Computed values

When the NaBiSe2(11-20) surface in R3m, No. 160 (7.4 Å thick layer) is calculated with PBE, the ionization energy is 5.1 eV.

We ran LDA on the ordered Si0.5Ge0.5(11-20) surface in P3m1, No. 156 (H-passivated thin film, t = 7.9 Å) and found that its ionization energy is 4.7 eV.

We ran PBEsol on the α-GeTe(11-20) surface (10.6 Å thick layer) and found that its ionization energy is 4.9 eV.

We ran PBE on the (110) surface of CdO in F-43m (7.3 Å film) and found that its ionization energy is 5.7 eV.

When the PbSnSSe(11-20) surface in R3m, No. 160 (8.4 Å thick layer) is calculated with PBEsol, the ionization energy is 4.5 eV.

We ran HSE06@PBE on the (110) surface of InGaN2 in I-42d (5.1 Å film) and found that its ionization energy is 6.1 eV.

We ran PBE on the tetragonal SiS2(110) surface in I-42d, No. 122 (11.7 Å thick layer) and found that its ionization energy is 6.7 eV.

When the O3-type NaCrS2(11-20) surface (7.1 Å thick layer) is calculated with r²SCAN, the ionization energy is 4.6 eV.

We ran PBEsol on a (001) film of Sr2PdO3 (about 13 Å thick, with Ba for the outermost Sr) and found that its ionization energy is 2.1 eV.

When the monoclinic InGaO3(100) surface (19.4 Å thick layer) is calculated with revPBE+D3(BJ), the ionization energy is 6.6 eV.

When the (001) surface of rock-salt AgCl in Fm-3m (16.6 Å film) is calculated with LDA, the ionization energy is 5.8 eV. Experimentally, AgCl (Fm-3m) has an ionisation energy of 7.55 eV (UPS).

We ran r²SCAN on the (110) surface of chalcopyrite CdSiAs2 in I-42d (4.2 Å film) and found that its ionization energy is 5.6 eV.

We ran rev-vdW-DF2 on a free-standing 2D crystal of PbC2O4 in P-1, No. 2 (1-layer) and found that its ionization energy is 6.1 eV.

We ran WC on a free-standing 2D crystal of ordered Mo0.75W0.25Se2 and found that its ionization energy is 5.4 eV.

When the A-type La2O3(10-11) surface (8.9 Å thick layer) is calculated with PBEsol, the ionization energy is 2.3 eV.

When a free-standing 2D crystal of WS2 in P63/mmc, No. 194 (layer count 5) is calculated with HSE03, the ionization energy is 5.4 eV. In experiments on WS2 (R3m), the ionisation energy is 5.74 eV (film, 1 layer).

We ran PBE on a (110) thin film of InSb (thickness ~9 Å, P replacing the outermost Sb atoms) and found that its ionization energy is 4.9 eV.

We ran PBE on the ordered GeS0.5Te0.5(11-20) surface in R3m, No. 160 (6.0 Å thick layer) and found that its ionization energy is 4.7 eV.

We ran vdW-DF-cx on a sheet of ZnWO4 in C2/c (3 layers) and found that its ionization energy is 7.7 eV.

We ran LDA on the ordered AlP0.5As0.5(11-20) surface in R3m, No. 160 (17.8 Å thick layer) and found that its ionization energy is 5.5 eV.

When a free-standing 2D crystal of Cd2ZnCl6 in C2/m, No. 12 (layer count 2) is calculated with PBEsol+D3(BJ), the ionization energy is 7.9 eV.

We ran PBEsol on the In2Ga3As4Sb(11-20) surface in R3m, No. 160 (6.3 Å thick layer) and found that its ionization energy is 4.9 eV.

When a free-standing 2D crystal of BiSbSe2Te is calculated with HSE06+D3(BJ) (remark: doubtful), the ionization energy is 5.5 eV.

When the LiAlO2(001) surface in P41212, No. 92 (6.3 Å thick layer) is calculated with LAK, the ionization energy is 6.7 eV.